Computed values

crystal, space group, case, functional, remark, result, experimental value
titanium niobium silicide (TiNbSi2), "Cmmm, orthorhombic", "(010) facet, 4.5 Å thin film", LDA, doubtful: it includes the strain energy of another functional's geometry, surface energy 1.43 J/m², -
NaBiS2, R-3m, "neutral S-on-Bi antisite, 28-atom cell, from the pure elements", SevenNet-0+D3(BJ) (machine-learned potential), -, defect formation energy 2.31 eV, -
Fe3Ni2, -, "(0001) film, about 8 Å thick ({111} on the underlying cubic axes), with W for the outermost Fe", PBE, -, mean distance to the nearest neighbour 2.353 Å; height between the outermost atoms 7.154 Å; distance from a replaced site to the nearest atom of the rest of the film 2.339 Å, -
palladium platinum germanide (PdPtGe), "Pm, monoclinic", -, PBEsol, -, volume 15.0 Å³ per atom, -
lithium manganese nitride (Li2MnN2), "P-3m1, trigonal", -, PBEsol, -, largest spin moment on one atom 2.491 μB, -
Sn2SSeTe2, "P3m1, trigonal", "neutral Sn(Te) (site 2 of 2), 24-atom supercell", LDA, -, density of states within about 0.4 eV of the Fermi level 0.420 states/eV per atom, -
Ti3IrSi4, Pm, "neutral Si vacancy (site 4 of 4), 32-atom cell", r2SCAN, -, mean outward shift of the defect site's first shell of neighbours -0.034 Å; largest shift of a host atom 0.195 Å, -
LaLuY2O6, Cm, "(010) surface, 3.6 Å film", r2SCAN, -, surface energy 1.19 J/m², -
TiGe3O8, Cmmm, "F substituting for O (site 2 of 3), 1 in 16", PBEsol, -, lattice constant a 6.234 Å; lattice constant b 6.446 Å; lattice constant c 5.904 Å; mean distance from the doped site to its 3 nearest neighbours 2.094 Å; change in volume per atom 1.466 %, -
Sb4Se3Te3 (110), "P-1, triclinic", 7.0 Å thin film, HSE06, -, calculated smallest direct gap 1.244 eV, -
Ge3Sn, P3m1, "(11-20) surface, 8.3 Å film, hydrogen-capped", PET-OMat-S (machine-learned potential), -, surface energy relative to the bulk and H2 molecules 0.260 J/m², -
HfPtS2Se2, "Pm, monoclinic", "nanosheet, 1L", r2SCAN+D3(BJ), -, energy of formation -0.94 eV per atom, -
PdNi3, P21/m, -, PBEsol, -, density of states within about 0.2 eV of the Fermi level 1.636 states/eV per atom; spin polarisation near the Fermi level -78.83 %; largest spin moment on one atom 0.697 μB, -
KTl2Bi, Fm-3m, "(110) surface, 11.5 Å film", PBE+D3, -, calculated band gap 0.00 eV, -
beta-Ge3N4, P63/m, "(0001) surface, 7.7 Å film", HSE06@PBE, -, electron affinity 4.75 eV, -
cotunnite-type BaH2 (100), -, 16.6 Å thin film, PBEsol, -, electron affinity 2.09 eV, -
Cr4O4BrCl3, -, nanosheet, PBE+U, doubtful, ionization potential 6.45 eV, -
Ga2SeS, "P3m1, trigonal", "neutral Ga(Se) (site 4 of 4), 48-atom supercell", PBE+D3(BJ), -, mean outward shift of the defect site's first shell of neighbours 0.277 Å; largest shift of a host atom 0.663 Å, -
intermetallic Ru2RhNiAl4, "R-3m, rhombohedral", "neutral V(Ni), 32-atom supercell, referenced to the pure elements", PBE, -, defect formation energy 2.06 eV, -
HfS3, P21/m, "sheet, 1 layer", PBE0@PBE, -, calculated band gap 2.75 eV, "bulk HfS3 (monoclinic P2_1/m, P21/m): band gap 2.45 eV (single crystal, UV-VIS absorption)"
AuAg3, -, "(0001) film, about 10 Å thick", PBE, -, work function 4.56 eV, -
marcasite-type RuSb2, Pnnm, "(010) surface, 6.7 Å film", HSEsol, "doubtful: the step to a band edge, which was taken from another method's bands, may not hold here", calculated band gap 0.26 eV, "bulk RuSb2 (Pnnm): band gap 0.3 eV (powder, 300 K, thermal activation of conductivity)"
scandium aluminum nitride (ScAl5N6), "C2/m, monoclinic", "(010) facet, 8.8 Å thin film", PBEsol, -, electron affinity 3.97 eV, -
SrGe2, P-3m1, "neutral Ge vacancy, 27-atom cell", PBEsol, -, calculated gap between filled and empty levels 0.000 eV, -